Simulation summary

formula, symmetry, case, method, volume per atom [Å^3/atom], observed
La2AgGa, Fm-3m, -, hybrid DFT (HSE06), 28.0, -
TaNbO, P4mm, -, r2SCAN+D3(BJ), 13.2, -
CaIrO3-type Al2O3, Cmcm, at 6 GPa, DFT-PBEsol, 8.0, Al2O3 (R-3c) at ambient pressure: volume = 8.50 Å³/atom (diffraction)
L12 Sc3In, -, -, SevenNet-0 (machine-learned potential), 23.2, Sc3In (P63/mmc): volume = 23.13 Å³/atom (diffraction)
rock-salt lanthanum nitride, -, pressurized to 9 GPa, vdW-DF3-opt2, 17.2, LaN (Fm-3m) at ambient pressure: volume = 18.50 Å³/atom (diffraction)
V4SnC2Se, P-6m2, -, DFT-PBEsol, 12.5, -
wurtzite-stannite MgCu2SiSe4, -, "(010) biaxial strain, ε = +4.5%", DFT (r2SCAN), 23.1, "unstrained MgCu2SiSe4 (Pmn21): volume = 21.98 Å³/atom (293 K, diffraction)"
BaBi2Sc2O7, R32, -, DFT-PBEsol, 20.0, -
IrSbP, P21/c, "(001) biaxial strain, ε = -0.8%", DFT (r2SCAN), 18.5, -
LaRu2Si, Cmcm, -, PET-MAD-S 1.6 (machine-learned potential), 19.0, -
TaSn2Se4Te2, P3m1, -, SCAN+rVV10, 26.7, -
manganese aluminum, Pm-3m, -, PET-OMat-S (machine-learned potential), 12.7, -
In6WO12, R-3, +0.8% biaxial strain in the (10-10) plane, MACE-MPA-0 (machine-learned potential), 13.0, unstrained In6WO12 (R-3): volume = 12.19 Å³/atom (diffraction)
In4N2PAs, Amm2, -, DFT (r2SCAN), 20.8, -
HfCoGa2, Cmcm, "(100) biaxial strain, ε = +1%", DFT-PBEsol, 14.9, unstrained HfCoGa2 (I4mm): volume = 15.17 Å³/atom (diffraction)
WTi2Al3, Amm2, -2.4% [001] uniaxial strain, PET-OMat-S (machine-learned potential), 15.7, -